Simulation summary

1. Ag2Au8In (C2/m): r²SCAN silver electric field gradient (Vzz) 4.19 ×10²¹ V/m², asymmetry parameter of the electric field gradient at Ag 0.30, indium electric field gradient (Vzz) 9.99 ×10²¹ V/m², asymmetry parameter of the electric field gradient at In 0.43, In NQCC (absolute value) 187 MHz, highest NQR transition frequency for In 30.6 MHz
2. LaMg3Ga2 (C2/m): r²SCAN shear modulus μ 35.1 GPa, tensile modulus 86.5 GPa, Poisson's ratio σ 0.23, density 4.24 g/cm3, bulk modulus (K) 53.9 GPa, universal elastic anisotropy index 0.78
3. cubic VCrFeGe (F4̄3m, no. 216): r²SCAN V local moment -0.84 μB, Cr local moment 1.35 μB, Fe local moment 0.53 μB
4. NaTlAl2Cl8 (R-3): r2SCAN+rVV10 ab-plane effective electron mass 1.7 m₀, electron effective mass along the c axis 4.3 m₀
5. V2CrCoIr2Al2 (P-4m2): r2SCAN with spin–orbit coupling magnetocrystalline anisotropy coefficient -2.15 MJ/m³, magnetic anisotropy energy (MAE) -0.35 meV per magnetic atom, spin magnetisation 0.11 T
6. SnNbF7 (P21/m): r2SCAN+rVV10 average electron effective mass 7.30 m₀
7. orthorhombic Rb₂PdICl₃ (Amm2, no. 38): HSE06 calculated bandgap energy 2.17 eV
8. rhombohedral Ti₂N (R3̄m, no. 166): r²SCAN V/N 12.5 Å³/atom [experiment: Ti2N (I41/amd): volume = 12.58 Å³/atom (diffraction)]
9. CrSCl (Pmmn): r2SCAN+rVV10 hole effective mass along [010] 0.42 m₀, hole effective mass along the a axis 2.0 m₀, hole mass parallel to the c-axis 2.5 m₀
10. orthorhombic KPuO₃Cl (Cmcm, no. 63): r2SCAN+U mean Bader basin volume V_Bader of K 20.3 Å^3, mean Bader basin volume V_Bader of Pu 14.9 Å^3, mean Bader basin volume V_Bader of O 15.8 Å^3, mean Bader basin volume V_Bader of Cl 33.9 Å^3
11. monoclinic Hf₄Fe₂In₅ (P2/m, no. 10): r²SCAN V/N 20.1 Å³/atom
12. tetragonal Sc₂Cu₂Al (P4/mbm, no. 127): r²SCAN worst-axis ρ0λ 18.3 ×10⁻¹⁶ Ω m²